DFT results

Within HSE06, the W4Ni3(010) surface (space group Cm, no. 8) (4.0 Å film) is found to have a theoretical band gap of 0.00 eV. Within HSE06, Fe3Ir8 (space group C2/m, no. 12) is found to have a theoretical band gap of 0.00 eV. the LiAlSe2(010) surface (space group Pna2_1, no. 33) (8.3 Å film) was studied in HSEsol, where its theoretical band gap equals 3.88 eV. In experiments on bulk LiAlSe2 (Pna21), the band gap is 3.6 eV (powder, optical band gap). the Ag2HgGeSeTe3(010) surface (space group Cm, no. 8) (13.3 Å film) was studied in HSE06, where its theoretical band gap equals 1.21 eV.